[r2SCAN shifted to the HSE06 gap] aluminogermanate sodalite Al₃ClGe₃Na₄O₁₂: static refractive index n(0) = 1.52, optical dielectric constant = 2.30, real refractive index (589 nm) = 1.53, Abbe number = 56, direct absorption onset at α = 1 μm⁻¹ = 6.32 eV, computed offset of the absorption onset above the band gap = 0.32 eV
[r2SCAN+U shifted to the HSE06 gap] monoclinic Ca₆Co₃O₁₂Sc in C2, #5: static refractive index n(0) = 2.09, optical dielectric constant = 4.36, real refractive index (589 nm) = 2.17, birefringence in the long-wavelength limit = 0.176, optical birefringence at 589 nm = 0.235, Abbe number = 13
[r2SCAN+rVV10 shifted to the HSE06 gap] monoclinic AgLaSe₂ in P2₁/c, #14: static refractive index n(0) = 2.88, optical dielectric constant = 8.28, real refractive index (589 nm) = 3.26, birefringence in the long-wavelength limit = 0.112, optical birefringence at 589 nm = 0.179, direct absorption onset at α = 1 μm⁻¹ = 1.83 eV
[r2SCAN+rVV10 shifted to the HSE06 gap] rhombohedral KLaSe₂ in R3̄m, #166: static refractive index n(0) = 2.24, optical dielectric constant = 5.01, real refractive index (589 nm) = 2.38, birefringence in the long-wavelength limit = 0.129, optical birefringence at 589 nm = 0.169, Abbe number = 11
[r2SCAN+U shifted to the HSE06 gap] BaZnMn2F8 in P2/m: static refractive index n(0) = 1.51, optical dielectric constant = 2.29, real refractive index (589 nm) = 1.52, birefringence in the long-wavelength limit = 0.027, optical birefringence at 589 nm = 0.029, Abbe number = 72
[r2SCAN+rVV10 shifted to the HSE06 gap] trigonal Bi₂Cl₉Rb₃ in P321, #150: static refractive index n(0) = 1.88, optical dielectric constant = 3.52, real refractive index (589 nm) = 1.95, birefringence in the long-wavelength limit = 0.003, optical birefringence at 589 nm = 0.006, Abbe number = 17
[r2SCAN+rVV10 shifted to the HSE06 gap] triclinic C₄₄H₃₀N₄ in P1̄, #2: static refractive index n(0) = 2.21, optical dielectric constant = 4.88, real refractive index (589 nm) = 3.98, birefringence in the long-wavelength limit = 0.758, optical birefringence at 589 nm = 4.152, direct absorption onset at α = 1 μm⁻¹ = 1.99 eV
[r2SCAN+rVV10 shifted to the HSE06 gap] rhombohedral Cl₈Nb₃ in R3̄m, #166: static refractive index n(0) = 2.64, optical dielectric constant = 6.99, real refractive index (589 nm) = 2.41, birefringence in the long-wavelength limit = 0.339, optical birefringence at 589 nm = 0.723, direct absorption onset at α = 1 μm⁻¹ = 1.34 eV
[r2SCAN+rVV10 shifted to the HSE06 gap] triclinic C₂₈H₁₂F₄N₄O₂S₂ in P1̄, #2: static refractive index n(0) = 2.55, optical dielectric constant = 6.49, real refractive index (589 nm) = 1.66, birefringence in the long-wavelength limit = 1.130, optical birefringence at 589 nm = 0.585, direct absorption onset at α = 1 μm⁻¹ = 0.78 eV
[r2SCAN+rVV10 shifted to the HSE06 gap] trigonal H₄Mg₃O₅ in P3̄m1, #164: static refractive index n(0) = 1.58, optical dielectric constant = 2.51, real refractive index (589 nm) = 1.60, birefringence in the long-wavelength limit = 0.034, optical birefringence at 589 nm = 0.032, Abbe number = 68
[r2SCAN shifted to the HSE06 gap+SOC] trigonal BeTe in P3̄m1, #164: static refractive index n(0) = 2.58, optical dielectric constant = 6.66, real refractive index (589 nm) = 2.73, birefringence in the long-wavelength limit = 0.047, optical birefringence at 589 nm = 0.062, direct absorption onset at α = 1 μm⁻¹ = 3.76 eV; vs lab value: BeTe (F-43m): refractive index = 2.65 (at 589 nm), electronic permittivity = 6.9
[r2SCAN+rVV10 shifted to the HSE06 gap] orthorhombic AuLiTe₃Th in Cmcm, #63: static refractive index n(0) = 3.11, optical dielectric constant = 9.70, real refractive index (589 nm) = 3.97, birefringence in the long-wavelength limit = 0.110, optical birefringence at 589 nm = 0.687, direct absorption onset at α = 1 μm⁻¹ = 1.44 eV
[r2SCAN shifted to the HSE06 gap] delta-B₃LaO₆: static refractive index n(0) = 1.79, optical dielectric constant = 3.19, real refractive index (589 nm) = 1.80, birefringence in the long-wavelength limit = 0.029, optical birefringence at 589 nm = 0.030, Abbe number = 78; vs lab value: B3LaO6 (monoclinic, C2/c): refractive index = 1.769 (single crystal, at 589 nm, middle principal value)
[r2SCAN+rVV10 shifted to the HSE06 gap] orthorhombic BaCuPuTe₃ in Cmcm, #63: static refractive index n(0) = 2.97, optical dielectric constant = 8.79, real refractive index (589 nm) = 2.96, birefringence in the long-wavelength limit = 0.268, optical birefringence at 589 nm = 0.229, direct absorption onset at α = 1 μm⁻¹ = 1.16 eV
[r2SCAN+U shifted to the HSE06 gap] rhombohedral F₆MgNi in R3̄, #148: static refractive index n(0) = 1.74, optical dielectric constant = 3.03, real refractive index (589 nm) = 1.80, birefringence in the long-wavelength limit = 0.017, optical birefringence at 589 nm = 0.022, Abbe number = 17
[r2SCAN shifted to the HSE06 gap] tetragonal F₇Mg₂Na₃ in I4/mmm, #139: static refractive index n(0) = 1.34, optical dielectric constant = 1.79, real refractive index (589 nm) = 1.34, birefringence in the long-wavelength limit = 0.006, optical birefringence at 589 nm = 0.007, Abbe number = 110